- Cd3SSeTe (space group Cc), Bi_Te defect, 1 in every 6 substituted: GGA-PBEsol ΔE_sub 1.93 eV
- In4GaBAs6 (space group P1), neutral In vacancy (site 3 of 4), 36-atom cell, from the pure elements: HSE06 hybrid DFT (remark: doubtful: it includes the strain energy of another functional's geometry) formation energy E_f 3.39 eV
- LaPdGa5 (space group P4/mmm), neutral Pd vacancy, 28-atom cell, from the pure elements: GGA-PBEsol formation energy E_f 2.55 eV
- SrScSb (space group P4/nmm), (100) surface, 11.3 Å film: r2SCAN meta-GGA theoretical bandgap 0.00 eV
- Ga2Al3N3P2 (space group R3m): optB86b-vdW average DOS within approximately ±0.4 eV of the Fermi level 0.079 states/eV per atom
- VWGeSi3 (space group Amm2), Hf_W defect, 1 in every 6 substituted: HSE06 hybrid DFT average DOS within approximately ±0.4 eV of the Fermi level 0.240 states/eV per atom
- (1 0 0)-oriented Cu2SiTe3 surface (space group Imm2), t_film = 8.4 Å: r2SCAN+SOC theoretical bandgap 0.00 eV
- In3GaPAs3 (space group Cm), (010) surface, 8.4 Å film: GGA-PBEsol E_surf 0.57 J/m²
- Hf2TeS3Cl4 (space group Cm): rev-vdW-DF2 formation enthalpy -1.47 eV per atom
- YNi11Si (space group C2/m), Si_Ni^× defect (next to 8 Ni and 2 Si), supercell size: 26 atoms: GGA-PBEsol (remark: doubtful) total spin moment m_s of the cell 0.000 μ_B
- (1 0 0)-oriented orthorhombic yttrium indium oxide surface, t_film = 5.8 Å: HSE06 hybrid DFT theoretical direct gap E_g,dir 3.349 eV
- Co2Ni3Al5 (space group C2/m): HSE06 hybrid DFT average DOS within approximately ±0.4 eV of the Fermi level 0.387 states/eV per atom
- Li2AgMnCl6 (space group P1), Mn_Li^× defect (site 2 of 2), 30 atoms per supercell, pure elements as reference: GGA-PBEsol formation energy E_f 1.65 eV
- lead hafnate (space group Ima2): SevenNet-l3i5 (machine-learned potential) cell volume per atom 15.6 Å³ per atom; vs measured: PbHfO3 (Pbam): volume = 14.12 Å³/atom (diffraction)
- Na2ThF6 (space group P-31m): mBEEF theoretical largest gap near E_F 7.254 eV, theoretical energy gap between occupied and unoccupied states 7.254 eV
- ZrRhNiIn (space group F-43m): GGA-PBEsol average DOS within approximately ±0.4 eV of the Fermi level 0.784 states/eV per atom
- (0 1 0)-oriented Fe5Zn surface (space group Cmmm), t_film = 11.8 Å: MS-PBEl work function Φ 4.56 eV
- Cu2HgGeSe2Te2 (space group Fmm2), (110) surface, 14.9 Å film: DFT-LDA theoretical bandgap 0.00 eV
- Hf2RuRh (space group Fm-3m), Ag substituting for Rh, 1 in 8: r2SCAN meta-GGA a-axis length 6.500 angstrom, average bond length at the dopant site (8 nearest neighbors) 2.847 angstrom, volume change per atom 0.777 %
- Sc2Bi2Sb2Te9 (space group Cm): MACE-MPA-0+D3(BJ) (machine-learned potential) lowest optical phonon frequency at Γ (imaginary shown as negative) 36.76 1/cm
- In2SeS (space group P-6m2): SevenNet-l3i5+D3(BJ) (machine-learned potential) G_H 12.74 GPa, isotropic Young's modulus in the Voigt–Reuss–Hill (VRH) scheme 33.99 GPa, elastic stiffness constant C11 68.40 GPa, elastic stiffness constant C12 35.39 GPa, elastic stiffness constant C13 16.31 GPa, elastic stiffness constant C33 46.30 GPa
- MnFe4Pd2Ni (space group P4/mmm): GGA-PBEsol average DOS within approximately ±0.4 eV of the Fermi level 1.024 states/eV per atom, spin polarization near E_F -20.61 %, largest on-site spin moment 2.941 μ_B
- Hf3Si (space group I-4): MS-PBEl average DOS within approximately ±0.4 eV of the Fermi level 0.864 states/eV per atom
- RhBiSe (space group P2_13): GGA-PBEsol theoretical largest gap near E_F 0.249 eV, theoretical energy gap between occupied and unoccupied states 0.249 eV
- MnCo2Ge (space group I4/mmm): HSE12s (remark: doubtful) cell volume per atom 14.2 Å³ per atom
- barium zirconate (space group Imma), Sc_Zr defect, 1 in every 8 substituted: r2SCAN meta-GGA (remark: doubtful: the moment doesn't fit the electron count, so bands are partly filled on this k-mesh) total spin moment m_s of the cell 0.748 μ_B, largest on-site spin moment 0.073 μ_B
- ZrPtSi2 (space group P21/m), neutral Pt vacancy, 32-atom cell, from the pure elements: PET-OMAD-S (machine-learned potential) formation energy E_f 2.97 eV
- Co2NiAgAl4 (space group C2/m), Fe_Co defect, 1 in every 8 substituted: GGA-PBEsol average DOS within approximately ±0.4 eV of the Fermi level 0.478 states/eV per atom, spin polarization near E_F 0.18 %, total spin moment m_s of the cell 0.852 μ_B, largest on-site spin moment 0.245 μ_B
- Pt5Ni3 (space group P4/mmm): PET-OMat-S (machine-learned potential) G_H 79.04 GPa, isotropic Young's modulus in the Voigt–Reuss–Hill (VRH) scheme 211.8 GPa, elastic stiffness constant C11 354.6 GPa, elastic stiffness constant C12 149.7 GPa, elastic stiffness constant C13 181.4 GPa, elastic stiffness constant C33 260.6 GPa
- BaPdS2, film, in (110) orientation,, ca. 11 Å thick: HSE06 hybrid DFT electron affinity (EA) 2.61 eV
- (0 1 0)-oriented Mg2CdZnO4 surface (space group Cm), t_film = 5.0 Å: r2SCAN meta-GGA ionisation energy 5.74 eV
- La3RhZn3SnGe (space group P-6): PBEsol+DMFT max. long-lived d moment (PM state) 0.019 μ_B, max. instantaneous d moment 1.145 μ_B, quasiparticle mass renormalization 1.009